{"formula": "copper germanium sulfide", "sg": "Imm2", "xc": "HSE06 hybrid DFT", "calculated direct band gap [eV]": 0.65, "calculated electronic band gap E_g with SOC included [eV]": 0.65, "observed": "Cu2GeS3 (Cc): band gap = 1.59 eV (exciton photoluminescence), band gap = 1.65 eV (powder, 295 K, quantum-efficiency edge)"}
{"formula": "Mn2GaSbO6", "sg": "R3", "xc": "r2SCANh", "calculated direct band gap [eV]": 2.62, "calculated electronic band gap E_g with SOC included [eV]": 2.54, "mass density [g/cm³]": 5.90, "formation energy with respect to competing phases [meV atom⁻¹]": 4}
{"formula": "Ba5Co5O14", "sg": "P-3m1", "xc": "r2SCAN meta-GGA", "calculated direct band gap [eV]": 0.35, "calculated electronic band gap E_g with SOC included [eV]": 0.33}
{"formula": "InSb3Te6", "sg": "R3m", "xc": "HSE06 hybrid DFT", "calculated direct band gap [eV]": 0.57}
{"formula": "ZrSi2O6", "sg": "C2/c", "xc": "HSE06 hybrid DFT", "calculated direct band gap [eV]": 6.96, "calculated electronic band gap E_g with SOC included [eV]": 6.87, "mass density [g/cm³]": 3.49, "formation energy with respect to competing phases [meV atom⁻¹]": 48}
{"formula": "Bi4MgO8", "sg": "P-1", "xc": "r2SCAN meta-GGA", "calculated direct band gap [eV]": 1.59}
{"formula": "kesterite-type Cu2ZnSiTe4", "xc": "HSE06 hybrid DFT", "calculated direct band gap [eV]": 1.47, "observed": "Cu2ZnSiTe4 (tetragonal, I-42m): band gap = 1.47 eV"}
{"formula": "SrGe(BO3)2", "sg": "R-3", "xc": "r2SCAN meta-GGA", "calculated direct band gap [eV]": 5.62}
{"formula": "La5Pt2O12", "sg": "C2/m", "xc": "HSE06 hybrid DFT", "calculated direct band gap [eV]": 0.64}
{"formula": "Ag3CuS2", "sg": "I4_1/a", "xc": "HSE06 hybrid DFT", "calculated direct band gap [eV]": 1.97, "calculated electronic band gap E_g with SOC included [eV]": 1.95, "observed": "Ag3CuS2 (room-temperature tetragonal, I41/amd): band gap = 1.05 eV (powder, 300 K, diffuse reflectance)"}
{"formula": "NaMgF3", "sg": "Pnma", "xc": "HSE06 hybrid DFT", "calculated direct band gap [eV]": 9.41}
{"formula": "iron(III) niobate", "sg": "C2/m", "xc": "HSE06 hybrid DFT", "calculated direct band gap [eV]": 3.83, "observed": "FeNbO4 (alloy, Pbcn): band gap = 2.08 eV (photoelectrochemical spectral response)"}
{"formula": "Ba(N3)2", "sg": "P21/m", "xc": "HSE06 hybrid DFT", "calculated direct band gap [eV]": 5.09, "calculated electronic band gap E_g with SOC included [eV]": 5.09}
{"formula": "rubidium aluminate", "sg": "Fd-3m", "xc": "HSE06+D3", "calculated direct band gap [eV]": 5.22, "calculated electronic band gap E_g with SOC included [eV]": 5.21, "mass density [g/cm³]": 3.80, "formation energy with respect to competing phases [meV atom⁻¹]": 33}
{"formula": "Ga4GeC4", "sg": "P6_3mc", "xc": "HSE06 hybrid DFT", "calculated direct band gap [eV]": 2.38, "calculated electronic band gap E_g with SOC included [eV]": 1.50}
{"formula": "TaAsO4", "sg": "Pnna", "xc": "HSE06 hybrid DFT", "calculated direct band gap [eV]": 4.39, "calculated electronic band gap E_g with SOC included [eV]": 4.25, "mass density [g/cm³]": 6.64, "formation energy with respect to competing phases [meV atom⁻¹]": 67}
{"formula": "Ca3In2O6", "sg": "I4/mmm", "xc": "HSE06 hybrid DFT", "calculated direct band gap [eV]": 3.48, "calculated electronic band gap E_g with SOC included [eV]": 2.37, "mass density [g/cm³]": 4.65, "formation energy with respect to competing phases [meV atom⁻¹]": 225}
{"formula": "C-type yttrium oxide", "xc": "HSE06 hybrid DFT", "calculated direct band gap [eV]": 5.68, "calculated electronic band gap E_g with SOC included [eV]": 5.65, "observed": "band gap = 5.6 eV (approximate value), band gap = 5.6 eV (approximate)"}
{"formula": "TlScS2", "sg": "P6_3/mmc", "xc": "HSE06 hybrid DFT", "calculated direct band gap [eV]": 2.68, "calculated electronic band gap E_g with SOC included [eV]": 1.27, "observed": "band gap = 1.51 eV (optical)"}
{"formula": "BaNb2O6", "sg": "Pmma", "xc": "HSE06 hybrid DFT", "calculated direct band gap [eV]": 3.89, "calculated electronic band gap E_g with SOC included [eV]": 3.27, "observed": "BaNb2O6 (C2221): band gap = 3.77 eV (powder, diffuse reflectance)"}
{"formula": "Bi3B5O12", "sg": "Pnma", "xc": "HSE06 hybrid DFT", "calculated direct band gap [eV]": 4.91, "calculated electronic band gap E_g with SOC included [eV]": 4.26}
{"formula": "Ag2MgGeTe4", "sg": "I-42m", "xc": "HSE06 hybrid DFT", "calculated direct band gap [eV]": 0.81}
{"formula": "Ca2LaAgF8", "sg": "I4/mmm", "xc": "PBE0", "calculated direct band gap [eV]": 6.43, "mass density [g/cm³]": 4.46, "formation energy with respect to competing phases [meV atom⁻¹]": 18}
{"formula": "ordered Mg0.5Cd0.5O", "sg": "P3m1", "xc": "HSE06 hybrid DFT", "calculated direct band gap [eV]": 2.26}